First-principles data

GaAl<sub>3</sub>O<sub>6</sub> (Cm, no. 8), -1% (100) biaxial strain by GGA-PBE => lattice parameter a 12.21 angstrom, b-axis length 2.954 angstrom, lattice parameter c 5.665 angstrom, density 4.120 g cm⁻³, ⟨d<sub>NN</sub>⟩ 1.805 angstrom, shortest Ga–X distance (X in the first shell) 1.936 angstrom
CuGaO2 (P63/mmc), on the lattice of CuInO2 by PET-OMat-S (machine-learned potential) => lowest zone-center optical phonon frequency (negative if imaginary) 47.01 cm⁻¹
GeBi<sub>2</sub>Sb<sub>2</sub>Te<sub>7</sub> (P-3m1, no. 164), -4.5% uniaxial strain parallel to [11-20] by SCAN => theoretical energy band gap 0.00 eV
Li<sub>2</sub>Mn<sub>2</sub>Nb<sub>2</sub>O<sub>9</sub> (C2/c, no. 15) by PBE+U => theoretical band gap on the k-point mesh, which may exceed the true gap (0 if below 0.1 eV) 1.22 eV
In2SeS (P3m1), at 1.5 GPa by PBE0@PBE => theoretical lowest direct bandgap 1.883 eV
HfZrSn<sub>2</sub>O<sub>8</sub> (C2/m, no. 12) by TPSS (remark: doubtful: it includes the strain energy of another functional's geometry) => formation energy per atom -2.61 eV atom⁻¹
AlIn<sub>2</sub>GaN<sub>4</sub> (Cm, no. 8), +2.25% shear, axes [010] and [100] by PBE0@PBE => theoretical energy band gap 2.30 eV
Cs5Cl4I (P4/mmm) by r²SCAN => CBM effective mass 0.46 m₀
Al<sub>2</sub>PAs (R3m, no. 160) by r²SCAN+D3(BJ) => mean atomic volume 21.5 Å3/atom
InGaSe<sub>2</sub> (R3m, no. 160) by LAK (remark: doubtful: it includes the strain energy of another functional's geometry) => formation energy per atom -0.67 eV atom⁻¹
Sr<sub>2</sub>HfMnO<sub>6</sub> (I4/m, no. 87) by PET-OMat-S (machine-learned potential) => compression modulus 161 GPa
Cs<sub>2</sub>BaPbCl<sub>6</sub> (P4/mmm, no. 123), external pressure of 4 GPa by GGA-PBE => CBM effective mass 0.33 m₀
MoSeTe (R3m, no. 160) by LDA (remark: doubtful: it includes the strain energy of another functional's geometry) => formation energy per atom -0.46 eV atom⁻¹
cesium hexaiodoplatinate (Fm-3m, no. 225), fixed Rb<sub>2</sub>PtI<sub>6</sub> cell by r²SCAN (remark: doubtful) => directionally averaged hole effective mass (harmonic mean) 0.822 m₀
Sr<sub>2</sub>ZrTiO<sub>6</sub> (Pmm2, no. 25), external pressure of 2 GPa by WC (remark: doubtful) => directionally averaged hole effective mass (harmonic mean) 1.317 m₀
Ge3Si (R3m), +2.4% biaxial strain in the (11-20) plane, other dimensions held by GFN1-xTB (tight binding) => lowest zone-center optical phonon frequency (negative if imaginary) 62.70 cm⁻¹
rocksalt silver(I) chloride (Fm-3m, no. 225), -1% (001) biaxial strain by r²SCAN+D3(BJ) => strain energy E<sub>s</sub> 1.186 meV/atom, average of the two in-plane principal stresses (tension taken as positive) -0.847 GPa
diamond-cubic germanium by GFN1-xTB (tight binding) => compression modulus 69 GPa [expt.: bulk modulus 75 GPa (diamond, single crystal, adiabatic)]
WMo<sub>2</sub>N<sub>3</sub> (C2/m, no. 12), +3% (001) biaxial strain by GGA-PBEsol => lattice parameter a 15.17 angstrom, b-axis length 2.913 angstrom, lattice parameter c 5.580 angstrom, density 11.25 g cm⁻³, ⟨d<sub>NN</sub>⟩ 2.176 angstrom, shortest W–X distance (X in the first shell) 2.167 angstrom
alpha-gallia by r²SCAN+rVV10 (remark: doubtful: it includes the strain energy of another functional's geometry) => formation energy per atom -2.16 eV atom⁻¹ [expt.: Ga2O3 (monoclinic beta, C2/m): formation enthalpy -1090 kJ/mol]
hexagonal lanthanum(III) oxide, +6.75% shear, axes [1-100] and [11-20] by GGA-PBEsol => lowest zone-center optical phonon frequency (negative if imaginary) 103.0 cm⁻¹
NbMoN<sub>2</sub> (P-3m1, no. 164) by SevenNet-l3i5 (machine-learned potential) => compression modulus 246 GPa
IrCo<sub>7</sub>Si<sub>4</sub> (Pmm2, no. 25) by GGA-PBEsol => mean atomic volume 10.9 Å3/atom
rocksalt lithium bromide by PBE0 => theoretical lowest direct bandgap 6.990 eV [expt.: band gap 7.6 eV (NaCl structure)]
Mo3ReS8 (Pmm2), -1.6% biaxial strain in the (010) plane by rev-vdW-DF2 => density of states within about 0.4 eV of the Fermi energy 0.236 states/eV per atom, strain energy E<sub>s</sub> 6.854 meV/atom, average of the two in-plane principal stresses (tension taken as positive) -3.845 GPa
AuPb<sub>2</sub>Sn<sub>2</sub> (Ccc2, no. 37), biaxially strained by +2% in the (001) plane, cell otherwise fixed by GGA-PBEsol => density of states within about 0.2 eV of the Fermi energy 0.533 states/eV per atom, strain energy E<sub>s</sub> 7.345 meV/atom, average of the two in-plane principal stresses (tension taken as positive) 2.041 GPa
Li2TiO3 (Immm) by GGA-PBEsol => lowest zone-center optical phonon frequency (negative if imaginary) -179.4 cm⁻¹, direction-averaged optical dielectric constant 5.452, isotropically averaged refractive index n(λ → ∞) 2.335
Al<sub>4</sub>P<sub>3</sub>Sb (Cm, no. 8) by GGA-PBEsol => average Al-site bond length (4 nearest neighbors) 2.444 angstrom
bcc aluminum by WC => density of states within about 0.2 eV of the Fermi energy 0.428 states/eV per atom
Hf<sub>4</sub>N<sub>3</sub> (I4/mmm, no. 139), +1% (001) biaxial strain by GGA-PBEsol => density of states within about 0.2 eV of the Fermi energy 0.451 states/eV per atom, strain energy E<sub>s</sub> 3.992 meV/atom, average of the two in-plane principal stresses (tension taken as positive) 4.780 GPa
TaMoSe<sub>4</sub> (P2/m, no. 10) by rev-vdW-DF2 => density 7.796 g cm⁻³, ⟨d<sub>NN</sub>⟩ 2.574 angstrom, lattice parameter a 5.865 angstrom, b-axis length 3.396 angstrom, lattice parameter c 6.341 angstrom, conventional unit cell angle β 90.25 deg
Ba2NbSnO6 (P4/mmm) by MACE-MPA-0 (machine-learned potential) => mean atomic volume 14.9 Å3/atom